DFT results

Formula; Symmetry; Case; experiment; Method; Remark; Average volume per atom [Å^3/atom]
F4FeMn; Cmmm; -; -; PBE; -; 13.0
Mo6AlSn; Pm-3; -; -; PET-MAD-S 1.6 (machine-learned potential); -; 15.9
AlIn3O6; R3; -; -; PBE; -; 12.0
O2SnZn; P4mm; -; -; revPBE+D3; -; 16.5
Cu8Gd3In; P63/mmc; -; -; PBE+U; -; 17.6
alpha-Cr2O3; -; +0.5% biaxial strain in the (0001) plane; unstrained Cr2O3 (R-3c): volume 9.62 Å³/atom (diffraction); PET-OMat-S (machine-learned potential); -; 10.4
GeSc2SeTe3; Imm2; +0.75% uniaxial strain along [001]; -; PBEsol; -; 26.7
FeCo7; Pmm2; -; -; EAM (force field); -; 11.2
HfO4Sn; P-4m2; -; -; PBEsol; -; 11.2
BN; Fmm2; -; BN (F-43m): volume 5.91 Å³/atom (diffraction); LDA; -; 8.6
CdSb; Fm-3m; -; CdSb (Pbca): volume 28.46 Å³/atom (diffraction); r²SCAN; -; 26.7
GaGe2SbSe5; P3m1; -; -; LDA; -; 22.1
corundum-type In2O3; R-3c; -; volume 12.61 Å³/atom (diffraction); PW91; -; 13.5
CGe3Si3Sn; Cm; +1.5% biaxial strain in the (001) plane; -; PBE; -; 20.8
O6Si2Sn; C222; -; -; PET-OMat-S (machine-learned potential); -; 16.5
BiSbSe3; R3m; -; -; LDA; -; 26.4
Ba2O6SnTi; P4/mmm; -1.5% biaxial strain in the (110) plane; -; PBEsol; -; 13.1
rock-salt PbTe; -; -1.2% uniaxial strain along [001]; unstrained PbTe (Fm-3m): volume 33.90 Å³/atom (diffraction); r²SCAN; -; 34.3
NiAg2Al5; Pmm2; -; -; PBE; -; 15.8
AlBN2; P-6m2; -; -; rVV10; -; 12.6
GeSb2Te4; R3m; -3% uniaxial strain along [1-100]; -; rev-vdW-DF2; -; 30.9
SSnTe; P63mc; -; -; PBE+D3(BJ); doubtful: it relaxed to a cell whose proportions differ from the given one's by over 8%; 25.4
MgCdS2; R3m; +2% biaxial strain in the (0001) plane; -; PBE; -; 25.1
rhombohedral LiNbO3; R3c; +1.6% biaxial strain in the (10-10) plane; unstrained LiNbO3 (R3c): volume 10.62 Å³/atom (293 K, diffraction); PET-OMAD-S (machine-learned potential); -; 10.8